{"formula": "Ti7V", "sg": "P-6m2", "xc": "r²SCAN", "electronic DOS in a window of about ±0.2 eV centered on the Fermi energy [states/eV per atom]": 1.109}
{"formula": "CoMnP", "sg": "Pnma", "case": "-2.25% (001) biaxial strain", "measured": "unstrained CoMnP (Pnma): volume = 11.64 Å³/atom (diffraction)", "xc": "PBE", "mean atomic volume [Å³ per atom]": 10.9}
{"formula": "In2CO", "sg": "P4/mmm", "case": "+1% biaxial strain in the (001) plane", "xc": "PBE", "mean atomic volume [Å³ per atom]": 13.9}
{"formula": "zinc-blende GaSb", "sg": "F-43m", "case": "+2% uniaxial strain along [111]", "xc": "LDA", "mean atomic volume [Å³ per atom]": 28.5}
{"formula": "L12 InPt3", "xc": "r²SCAN", "E_f [eV/atom]": -0.43}
{"formula": "CF2Gd2", "sg": "P-3m1", "xc": "PBEsol+U", "net magnetization [Bohr magnetons per atom]": 2.80}
{"formula": "Eu2Nb3O10Rb", "sg": "P4/mmm", "xc": "PBE+U", "unit-cell edge length a [Å]": 3.991, "c-axis lattice parameter [Å]": 15.46}
{"formula": "In2AlB3As6", "sg": "P-6", "xc": "r2SCAN+rVV10", "remark": "doubtful", "electronic DOS in a window of about ±0.4 eV centered on the Fermi energy [states/eV per atom]": 0.080}
{"formula": "B20 iron monosilicide", "xc": "PBE", "mean atomic volume [Å³ per atom]": 11.0}
{"formula": "CGeSZn", "sg": "Pmm2", "xc": "PBE", "mean atomic volume [Å³ per atom]": 16.2}
{"formula": "AgBP2S6", "case": "two-dimensional crystal, strained -1.5% along both in-plane axes", "xc": "PBEsol+D3", "remark": "doubtful: it relaxed to a cell whose proportions differ from the given one's by over 8%", "harmonic average of the effective mass of holes over crystal directions [m_0]": 0.640, "strain energy [meV/atom]": 3.654, "average in-plane stress (tensile positive) [N/m]": -1.294}
{"formula": "Hf2WMoN4", "sg": "P4mm", "xc": "PBE", "mean atomic volume [Å³ per atom]": 10.9}